First-principles data

Within PBEsol+DMFT, a neutral Co interstitial in SrCoAsO6 (P312) (27-atom cell) is found to have a largest lasting moment of a d shell in the paramagnet of 0.981 μB and a largest instantaneous moment of a d shell of 1.526 μB. BaPt4Ge12 (Im-3) was studied in GGA-PBEsol, where its density of states within about 0.4 eV of the Fermi level equals 0.484 states/eV per atom. Zr2Ru3NiSiGe2 (Pm) was studied in LAK (remark: doubtful: it includes the strain energy of another functional's geometry), where its energy of formation equals -0.57 eV/atom. Within DFT-LDA, a two-dimensional crystal of HfPtS₃Se (Pm, monoclinic) (1L) is found to have a cleavage energy of 0.30 J/m2. Within DD-r2SCANH, CoC₄N₂H₈O₄ (C2/m, monoclinic) is found to have a computed widest gap near the Fermi level of 5.209 eV, a computed gap between filled and empty levels of 5.209 eV and a largest spin moment on one atom of 2.756 μB. Within LAK, HfTiAsP (P6̄m2, hexagonal) is found to have a density of states within about 0.4 eV of the Fermi level of 0.328 states/eV per atom. Within r²SCAN, Au_Pd (next to 12 Pd) in intermetallic TiPd₇ (C2/m, monoclinic) (1-in-28 replacement) is found to have a substitution energy of -0.18 eV. Measurements on Ni (Fm-3m) find a volume of 10.94 Å³/atom (293 K, diffraction). Within DFT-LDA, Ni (Fm-3m) is found to have a volume of 10.0 Å³/atom. a (100)-oriented intermetallic Fe₃Co surface (P4/nmm, tetragonal) (7.0 Å thick) was studied in GGA-PBEsol, where its surface energy equals 3.01 J/m2. Nᵢ (q = 0) in intermetallic Mg₂RhIn₃ (Pmma, orthorhombic) (24-site supercell) was studied in r²SCAN, where its largest shift of a host atom equals 0.189 Å. The (100) surface of TaRhNiCu (I-4m2) (3.8 Å film) was studied in r²SCAN, where its work function equals 4.88 eV. In_Sc in ScCoBN (P4/nmm, tetragonal) (1-in-8 replacement) was studied in r²SCAN, where its density of states within about 0.4 eV of the Fermi level equals 0.299 states/eV per atom.